[rev-vdW-DF2] Mo₃Se₈W in Pmm2, +0.75% uniaxial strain along [100]: distance from Mo to its farthest first-shell neighbor = 2.545 Å, mean transverse strain ε_trans = -0.150 %
[PBE] CaHfO₆Ru₂ in R32: enthalpy of formation = -1.9 eV/atom
[LDA] Pt₃Se₄Te₂ in C2/m, at 0.5 GPa (remark: doubtful): density of states within about 0.2 eV of the Fermi energy = 0.302 states/eV per atom
[PBE] AgGa₂S₄ in I4/mmm: density of states within about 0.2 eV of the Fermi energy = 0.602 states/eV per atom
[GFN1-xTB (tight binding)] Al₃As₂P in P6₃mc: atomic volume = 22 Å^3/atom
[PET-MAD-S 1.6 (machine-learned potential)] wurtzite cadmium monosulfide, -2% uniaxial strain along [11-20]: atomic volume = 25 Å^3/atom [lab value: unstrained CdS (P63mc): volume 25.12 Å³/atom (diffraction)]
[optB88-vdW] Co₃NiSi₄ in R3 (remark: doubtful: it includes the strain energy of another functional's geometry): enthalpy of formation = -0.4 eV/atom
[PBEsol] Al₈CrMo in C2/m: average distance from the Al site to the atoms in its nearest-neighbour shell = 2.674 Å
[PBE] Mg₄SeTe₃ in P3m1, +1% biaxial strain in the (0001) plane, other dimensions held: ⟨dNN⟩ = 2.744 Å, shortest center-to-vertex distance in the Se coordination polyhedron = 2.599 Å, distance from Se to its farthest first-shell neighbor = 2.715 Å
[HSE06@PBE] BaMgO₇Te₂ in Ama2: calculated minimum direct band gap = 3.826 eV
[PBEsol] NiBr₂ (nickelous bromide), isolated sheet: largest single-site spin moment (m_max) = 1.384 μ_B
[optB88-vdW] Al₃Ni₂Pt in Fmm2, -1.2% uniaxial strain along [100]: density of states within about 0.2 eV of the Fermi energy = 0.400 states/eV per atom
[PBE] Ca₂CoNi₆P₄ in Pmn2₁: cell length a = 3.685 Å, b = 9.150 Å, c-axis length = 10.31 Å
[PBEsol] FeMnNiPt in Pmmm: atomic volume = 12 Å^3/atom
[PET-OMAD-S+D3(BJ) (machine-learned potential)] triclinic CaGe₂O₅: atomic volume = 11 Å^3/atom [lab value: volume 11.35 Å³/atom (diffraction)]
[PBEsol] IrNiPt₂Si₄ in Pm: density = 11.23 g/cm3, ⟨dNN⟩ = 2.367 Å, cell length a = 5.393 Å, b = 3.501 Å, c-axis length = 5.903 Å, β (conventional cell) = 90.46 deg